{"formula": "TaWSSe3", "sg": "P3m1", "case": "ε = -3% along [11-20], all other strain components zero", "xc": "PBE+D3(BJ)", "mean distance to the nearest neighbour [Å]": 2.504, "shortest distance from W to its first shell of neighbours [Å]": 2.525, "longest distance from W to its first shell of neighbours [Å]": 2.544}
{"formula": "B2 NiMn", "xc": "DFT-PBEsol", "density [g/cm³]": 7.994, "mean distance to the nearest neighbour [Å]": 2.484, "lattice constant a [Å]": 2.869, "mean distance from the Mn site to its 12 nearest neighbours [Å]": 2.612, "experiment": "a = 2.97 Å (β, cubic, powder, precipitate isolated from aged Fe-Ni-Mn martensite, X-ray diffraction)"}
{"formula": "MgZn6O7", "sg": "C2/m", "case": "uniaxial strain ε = -1.2% along [010]", "xc": "DFT-PBEsol", "remark": "doubtful", "hole mass (harmonic mean over directions) [m_e]": 0.865}
{"formula": "cinnabar-type HgSe", "xc": "DFT-PBEsol", "hole mass (harmonic mean over directions) [m_e]": 3.797, "experiment": "HgSe (zinc blende, F-43m): hole mass 0.78 m_e"}
{"formula": "PtCu5", "sg": "Cmmm", "xc": "revTPSS", "density of states within about 0.2 eV of the Fermi level [states/eV per atom]": 0.313}
{"formula": "alpha-Al2O3", "xc": "DFT-PBEsol", "volume [Å³/atom]": 8.6, "experiment": "volume 8.47 Å³/atom (300 K, diffraction)"}
{"formula": "Ga3Al2P2As3", "sg": "Imm2", "xc": "DFT-PBE", "volume [Å³/atom]": 22.5}
{"formula": "Mn2FeCo", "sg": "P4/mmm", "case": "uniaxial strain ε = +2% along [001]", "xc": "SCAN", "computed band gap [eV]": 0.00}
{"formula": "MgCdZn2O4", "sg": "P3m1", "xc": "MACE-MPA-0 (machine-learned potential)", "remark": "without LO-TO splitting", "top optical phonon [cm-1]": 552}
{"formula": "Cd2ZnCl6", "sg": "C2/m", "xc": "optB88-vdW", "volume [Å³/atom]": 23.1}
{"formula": "SnGe", "sg": "Fmmm", "case": "+1.5% [010]/[100] shear strain", "xc": "DFT-PBE", "remark": "without LO-TO splitting", "top optical phonon [cm-1]": 192}
{"formula": "GdNiAg12", "sg": "Fm-3c", "xc": "PBE+U", "lattice constant a [Å]": 12.94}
{"formula": "ReO3-type AlF3", "case": "-1% (001) biaxial strain", "xc": "vdW-DF-cx", "volume [Å³/atom]": 11.8, "experiment": "unstrained AlF3 (R-3c): volume 10.92 Å³/atom (diffraction)"}
{"formula": "zinc blende CdTe", "sg": "F-43m", "xc": "DFT-PBE", "lattice constant a [Å]": 6.629, "density [g/cm³]": 5.474, "mean distance to the nearest neighbour [Å]": 2.870, "experiment": "a = 6.477 Å (sphalerite, 298 K), density 5.851 g/cm³ (single crystal)"}
{"formula": "K2CaH2Cl2", "sg": "P4/mmm", "xc": "MS2", "remark": "doubtful: it includes the strain energy of another functional's geometry", "energy of formation [eV/atom]": -1.36}
{"formula": "SnSi3", "sg": "R3m", "case": "+4.5% biaxial strain in the (0001) plane", "xc": "SevenNet-0 (machine-learned potential)", "energy relative to the unstrained cell [meV/atom]": 32.60, "mean in-plane stress, positive in tension [GPa]": 4.608}
{"formula": "KLiBi2O6", "sg": "R32", "case": "pressure: 6 GPa", "xc": "PET-OMAD-S (machine-learned potential)", "volume [Å³/atom]": 12.8}
{"formula": "MgCl2", "sg": "P-4m2", "xc": "DFT-HSE06", "computed smallest direct gap [eV]": 6.303, "experiment": "MgCl2 (R-3m): band gap 7.5 eV (estimated from Cl K X-ray emission and absorption spectra)"}
{"formula": "BaSrPb2O6", "sg": "Imm2", "xc": "DFT (LDA)", "volume [Å³/atom]": 15.2}
{"formula": "Ga3AlSb4", "sg": "R3m", "case": "+1.12% [0001]/[1-100] shear strain", "xc": "DFT (LDA)", "computed band gap [eV]": 0.19}
{"formula": "HfTa4C5", "sg": "Immm", "case": "uniaxial strain ε = -0.5% along [001]", "xc": "DFT-PBEsol", "density of states within about 0.2 eV of the Fermi level [states/eV per atom]": 0.264}
{"formula": "Ag4NBr", "sg": "P-43m", "xc": "DFT-PBEsol", "remark": "without LO-TO splitting", "top optical phonon [cm-1]": 588}
{"formula": "6H-SiC", "sg": "P63mc", "case": "started as P63mc", "xc": "PW91", "remark": "doubtful: it includes the strain energy of another functional's geometry", "energy relative to the Cm structure [meV/atom]": -629.2}
{"formula": "InGaO3", "sg": "Cm", "case": "+1.5% biaxial strain in the (100) plane", "xc": "PET-OMAD-S (machine-learned potential)", "volume [Å³/atom]": 12.1, "experiment": "unstrained InGaO3 (P63/mmc): volume 11.42 Å³/atom (diffraction)"}